Simulation summary

According to vdW-DF-C09, MoWPt4 (space group C2/m) (+1.6% biaxial strain in the (100) plane) has a DOS within ~0.2 eV of E_F of 0.597 states/eV per atom.
At the r2SCAN meta-GGA level, SrCu2O4 (space group I41/a) (+1.2% shear strain between [110] and [001]) shows a strain energy E_s of 0.253 meV per atom and a stress in shear of 0.577 GPa.
At the rev-vdW-DF2 level, As2Ga2S3Te3 (space group R3m) (ε_biax = +1% in the (0001) plane) shows a calculated band gap of 0.0 eV.
According to MACE-MPA-0 (machine-learned potential), Cd3ZnS2Te2 (space group R3m) has an elastic stiffness c44 of 13.52 GPa, a polycrystalline Poisson's ratio ν (Hill average) of 0.339, a v_L (polycrystal) of 3.552 km/s, a transverse elastic wave velocity in the polycrystal of 1.752 km/s and a Debye characteristic temperature from elastic data of 189.4 K.
According to HSE06 hybrid DFT, HfWSi2C4 (space group P3m1) (P3m1 ordered phase, 40% dissimilar pairs) has a calculated band gap of 0.0 eV.
According to HSE06 hybrid DFT, Ge2N2O (space group Cmc21) (uniaxial strain ε = -0.75% along [100]) has a volume per atom of 14 Å³/atom. Measurements on unstrained Ge2N2O (Cmc21) find a volume of 13.68 Å³/atom (diffraction).
At the MS2 level, Ag3Cu2F7 (space group I4/mmm) (under 16 GPa pressure) shows a DOS within ~0.4 eV of E_F of 0.277 states/eV per atom.
At the DFT (PBEsol) level, Yb3Ag2HgGe3 (space group Imm2) shows a ΔE_f of -0.6 eV/atom.